{"formula": "CdV2Br6", "sg": "C2/m", "xc": "DFT-LDA", "remark": "not the ground state", "calculated energy gap [eV]": 0.61}
{"formula": "La2O3", "sg": "Pnma", "xc": "HSE06 hybrid DFT", "calculated energy gap [eV]": 3.88, "observed": "La2O3 (P-3m1): band gap 5.4 eV (single crystal, optical absorption edge)"}
{"formula": "CoLaGe2", "sg": "Cmcm", "case": "(001) face, 8.4 Å thick layer", "xc": "HSE06 hybrid DFT", "calculated energy gap [eV]": 0.00}
{"formula": "ULi4O5", "sg": "I4/m", "case": "(110) face, 18.9 Å thick layer", "xc": "GGA-PBEsol", "calculated energy gap [eV]": 2.06}
{"formula": "IrB", "case": "(100) slab, ca. 8 Å thick, outermost iridium exchanged for rhodium", "xc": "HSE03", "calculated energy gap [eV]": 0.00}
{"formula": "Mn2CrSi", "sg": "P4/mmm", "xc": "PBEsol+SOC", "calculated energy gap [eV]": 0.00}
{"formula": "ZnCd2S2Te", "sg": "P3m1", "case": "(11-20) face, 10.4 Å thick layer", "xc": "vdW-DF2", "calculated energy gap [eV]": 0.85}
{"formula": "Pt2Ta", "case": "(001) slab, ca. 10 Å thick, outermost platinum exchanged for palladium", "xc": "HSE06 hybrid DFT", "calculated energy gap [eV]": 0.00}
{"formula": "ZrGeSeTe3", "sg": "Cmc2_1", "case": "two-dimensional (2D) nanosheet, layer count 2", "xc": "HISS+SOC", "calculated energy gap [eV]": 1.39}
{"formula": "Cd3MgSTe3", "sg": "R3m", "case": "(11-20) face, 8.9 Å thick layer", "xc": "HISS", "calculated energy gap [eV]": 2.77}
{"formula": "MgRuIrGe", "sg": "F-43m", "case": "(110) surface, 8.5 Å film", "xc": "HSE06 hybrid DFT", "calculated energy gap [eV]": 0.00}
{"formula": "ZnVSrF6", "sg": "P312", "xc": "PBEsol+DMFT", "calculated energy gap [eV]": 3.52}
{"formula": "ThN", "case": "(001) slab, ca. 13 Å thick, outermost thorium exchanged for zirconium", "xc": "HSE06 hybrid DFT", "calculated energy gap [eV]": 0.00}
{"formula": "Ta2Mn", "sg": "I4/mmm", "xc": "HSE03", "calculated energy gap [eV]": 0.00}
{"formula": "BaNa2SiSe4", "sg": "I-42m", "xc": "GGA-PBEsol", "calculated energy gap [eV]": 2.18}
{"formula": "BaCu3O4", "sg": "Cmmm", "xc": "GGA-PBEsol", "calculated energy gap [eV]": 0.00}